Compound  Symmetry  Case  Functional  Remark  Result  experiment
Zn₆SeTe₅  P3m1  uniaxial strain ∥ [11̄00]: +1%  vdW-DF-cx  -  electron effective mass m* 0.12 m_e  -
AlBiO₃  R3̄  (0001)-plane biaxial strain: +2.4%  PBEsol+D3  doubtful: it relaxed to a cell whose proportions differ from the given one's by over 8%  calculated minimum vertical band gap 2.316 eV  -
TaSi3C2Ge2  Cm  -  GFN1-xTB (tight binding)  doubtful: it relaxed to a cell whose proportions differ from the given one's by over 8%  B_0 109 GPa  -
NaBiO₂  C2/m  -  DFT-LDA  -  ΔE_f -1.3 eV/atom  -
CdIn₂GeO₆  P6̄m2  -  r²SCAN+D3(BJ)  -  near-Fermi-level density of states (DOS, window half-width ≈ 0.2 eV) 0.072 states/eV per atom  -
ordered Zr₀.₂₅Ti₀.₇₅Si  Cc  -  DFT (PBE)  -  near-Fermi-level density of states (DOS, window half-width ≈ 0.4 eV) 0.408 states/eV per atom  -
cubic CsMnF₃  -  -  HSE06 hybrid DFT  -  largest atomic spin magnetic moment 4.619 μ_B  ordered moment 4.77 μB (for Mn, 10 K, neutron powder diffraction)
AuTe2I  Pmma  +1.5% uniaxial strain along [001]  DFT (PBE)  -  V/N 32 A^3/atom  unstrained AuTe2I (Pmma): volume 30.24 Å³/atom (diffraction)
α-KGdW₂O₈  -  -  PBE+U  -  net spin moment 0.6 Bohr magnetons per atom  -
trigonal Se  P3221  +1% biaxial strain in the (0001) plane  DFT-LDA  -  calculated energy gap 0.5 eV  unstrained Se (hexagonal, P3121): band gap 1.74 eV (300 K, direct)
RbKVO₃  Cmcm  -  PBE+U  -  net spin moment 0.2 Bohr magnetons per atom  -
NiVFeO₄  Cc  -  PBE+U  -  V/N 11 A^3/atom  -
2H-SiC  P6₃mc  (101̄0)-plane biaxial strain: +2.4%  RPBE  -  lowest optical phonon frequency at Γ (imaginary shown as negative) 253.3 1/cm  -
ordered In₀.₆₂₅Sc₀.₃₇₅N  Cmm2  +1.5% biaxial strain in (010), no Poisson relaxation  DFT (PBEsol)  doubtful  E_strain 6.158 meV atom⁻¹  -
GaAlO₃  R3̄  uniaxial strain ∥ [112̄0]: -1%  DFT (PBE)  -  avg. transverse strain ε_T 0.280 %  -
AlBr₃  C2/m  -  PBE+D3(BJ)  -  V/N 27 A^3/atom  AlBr3 (P21/c): volume 33.86 Å³/atom (diffraction)
RuNbO₄  Cmmm  (001)-plane biaxial strain: -1%  DFT (PBEsol)  -  largest Nb–ligand distance in the first coordination shell 2.012 angstrom; perpendicular strain ε_⊥ along the (001) normal 0.877 %  -
tetragonal PbTiO₃  P4mm  (001)-plane biaxial strain: +1.6%  PET-MAD-S 1.6 (machine-learned potential)  -  lowest optical phonon frequency at Γ (imaginary shown as negative) 80.20 1/cm  -
CrAsO4  I-4  on the lattice of AlAsO4  r2SCAN meta-GGA  -  net spin moment 0.5 Bohr magnetons per atom  -
ZrPtS₄  P2/c  pressure: 1 GPa  PBE+D3(BJ)  -  largest S–ligand distance in the first coordination shell 2.579 angstrom; volumetric strain -2.658 %  -
W₂MoSe₉  Cmmm  -  DFT (PBEsol)  -  near-Fermi-level density of states (DOS, window half-width ≈ 0.4 eV) 0.777 states/eV per atom  -
Pb₂ZrNbO₆  P4mm  (001)-plane biaxial strain: +1.2%  r2SCAN meta-GGA  -  a-axis lattice constant 5.871 angstrom; c-axis lattice parameter 4.175 angstrom; volumetric mass density 8.014 g/cm^3; mean NN distance 2.097 angstrom; shortest Pb nearest-neighbour distance 2.550 angstrom; largest Pb–ligand distance in the first coordination shell 2.550 angstrom  -
CuTlF4  R-3m  -  LDA (VWN)  -  net spin moment 0.0 Bohr magnetons per atom  -
VWSSe₃  P3m1  -  DFT-LDA  -  near-Fermi-level density of states (DOS, window half-width ≈ 0.2 eV) 0.582 states/eV per atom; largest atomic spin magnetic moment 0.001 μ_B  -
ordered Sc₀.₂₅Al₀.₇₅N  Pm3̄m  uniaxial strain ∥ [110]: +3%  r²SCAN0  -  calculated minimum vertical band gap 4.257 eV  -
BaSrHfSnO₆  Pmmm  +1.6% [010] uniaxial strain, lateral dimensions fixed  r2SCAN meta-GGA  doubtful  direction-averaged hole mass m_h (harmonic mean) 1.213 m_e  -
wurtzite BP  P6₃mc  -  DFT (PBE)  without LO-TO splitting  highest phonon wavenumber at q = 0 (without LO–TO splitting) 797 1/cm  BP (zinc blende, F-43m): highest zone-centre phonon 794 cm⁻¹ (300 K, Raman scattering)
MgSnO₂  P4mm  -  vdW-DF2  -  V/N 20 A^3/atom  -
Li₄GeO₄  Cmcm  -  DFT (PBE)  doubtful: it includes the strain energy of another functional's geometry  ΔE_f -2.0 eV/atom  -
ordered MoSe₀.₅Te₁.₅  P3m1  (0001)-plane biaxial strain: -0.75%  DFT-LDA  -  electron effective mass m* 0.49 m_e  -
GeBi₂Sb₂Te₇  P3̄m1  (0001)-plane biaxial strain: -3.6%  rev-vdW-DF2  -  a-axis lattice constant 4.190 angstrom; c-axis lattice parameter 24.72 angstrom; volumetric mass density 7.188 g/cm^3; mean NN distance 3.023 angstrom; shortest Bi nearest-neighbour distance 3.043 angstrom; largest Bi–ligand distance in the first coordination shell 3.229 angstrom  -
Co6ZrSiGe5  P-6m2  -  PET-OMat-S (machine-learned potential)  -  lowest optical phonon frequency at Γ (imaginary shown as negative) -83.46 1/cm  -